Simulation summary

At the rigid-ion Morse (force field) level, rhombohedral ordered Ba₀.₅Sr₀.₅O (#166) shows a volume of 18.8 Å³ per atom. At the DFT-r2SCAN level, trigonal Mg₅ZnO₆ (#157) (+3% biaxial strain in the (10-10) plane) shows a volume of 12.2 Å³ per atom. According to MACE-MPA-0 (machine-learned potential), cubic BaSrHf₂O₆ (#225) (at 7.5 GPa) has a volume of 13.9 Å³ per atom. According to rev-vdW-DF2, rhombohedral GaB₃N₂As₂ (#160) has a volume of 11.5 Å³ per atom. According to DFT-PBEsol, monoclinic GaAlAsP (#6) (-4.5% uniaxial strain along [010]) has a volume of 21.0 Å³ per atom. As measured, LaZn (Pm-3m) has a volume of 26.37 Å³/atom (diffraction). According to RPBE, B2 LaZn has a volume of 27.7 Å³ per atom. Experimentally, LiNbO3 (R-3c) has a volume of 10.29 Å³/atom (diffraction). At the DFT (LDA) level, paraelectric LN shows a volume of 10.3 Å³ per atom. At the DFT-PBE level, TiRu2Al (P4/mmm) (+1% uniaxial strain along [001]) shows a volume of 14.3 Å³ per atom. At the GFN1-xTB (tight binding) level, orthorhombic TaW₂MoSe₈ (#25) shows a volume of 18.8 Å³ per atom. At the PBE+D3(BJ) level, W3ReS2Se6 (Pm) (+0.5% biaxial strain in the (001) plane) shows a volume of 19.1 Å³ per atom. Experiment gives unstrained InP (F-43m) a volume of 25.41 Å³/atom (diffraction). According to PET-OMat-S (machine-learned potential), zinc blende indium(III) phosphide (#216) (-1% biaxial strain in the (001) plane) has a volume of 26.2 Å³ per atom. According to GFN1-xTB (tight binding), Ti4C3N (Pm-3m) (+0.8% biaxial strain in the (001) plane) has a volume of 9.8 Å³ per atom. According to DFT-PBEsol, K2ClBr (R-3m) (+0.5% biaxial strain in the (0001) plane) has a volume of 32.9 Å³ per atom. According to PET-OMat-S+D3(BJ) (machine-learned potential), trigonal ordered Hg₀.₅Zn₀.₅S (#156) (-1% uniaxial strain along [11-20]) has a volume of 22.4 Å³ per atom. According to DFT-PBEsol, monoclinic AuCo₂BiO₄ (#12) (-1% biaxial strain in the (001) plane) has a volume of 11.8 Å³ per atom. At the DFT-PBE level, VSn3S7Te (R3m) shows a volume of 24.6 Å³ per atom. At the DFT-PBE level, spinel tin(IV) nitride (#227) shows a volume of 13.6 Å³ per atom. According to DFT-PBEsol, GaAlP2 (P3m1) has a volume of 20.3 Å³ per atom. At the DFT (LDA) level, ZnSnP2 (P-4m2) shows a volume of 21.6 Å³ per atom. According to revPBE+D3(BJ), trigonal ordered Ge₀.₅Si₀.₅O₂ (#150) (+2% uniaxial strain along [0001]) has a volume of 16.5 Å³ per atom. Measurements on SrSnO3 (Pnma) at ambient pressure find a volume of 13.07 Å³/atom (diffraction). At the DFT-r2SCAN level, cubic perovskite strontium stannate (at 2.5 GPa) shows a volume of 13.3 Å³ per atom. According to r²SCAN+SOC, tetragonal Th₂Si (#140) has a volume of 27.2 Å³ per atom. At the DFT-PBEsol level, monoclinic AlScTa₂O₈ (#3) (+2% uniaxial strain along [001]) shows a volume of 10.9 Å³ per atom. At the optB88-vdW level, rhombohedral Li₅NCl₂ (#166) shows a volume of 14.0 Å³ per atom. According to PET-OMAD-S (machine-learned potential), MgGeN2 (R3m) has a volume of 12.0 Å³ per atom. At the DFT (LDA) level, rhombohedral PtNi₃Si₄ (#146) shows a volume of 11.8 Å³ per atom. According to DFT-PBEsol, rhombohedral ordered GeSe₀.₄Te₀.₆ (#166) has a volume of 24.0 Å³ per atom. According to PET-OMat-S (machine-learned potential), monoclinic K₂GeBr₆ (#14) has a volume of 34.3 Å³ per atom. According to PET-OMAD-S (machine-learned potential), orthorhombic ordered PbS₀.₂₅Se₀.₇₅ (#47) has a volume of 27.8 Å³ per atom. According to DFT-PBEsol, Sr2MgWO6 (I4/m) (-1% biaxial strain in the (001) plane) has a volume of 12.1 Å³ per atom. At the DFT-PBE level, monoclinic Ga₂AlN₃ (#8) (+1.5% biaxial strain in the (001) plane) shows a volume of 11.6 Å³ per atom. Experiment gives unstrained Pb2SO5 (C2/m) a volume of 15.39 Å³/atom (diffraction). At the DFT-PBE level, lanarkite (Pb₂SO₅) (+1% biaxial strain in the (001) plane) shows a volume of 16.7 Å³ per atom.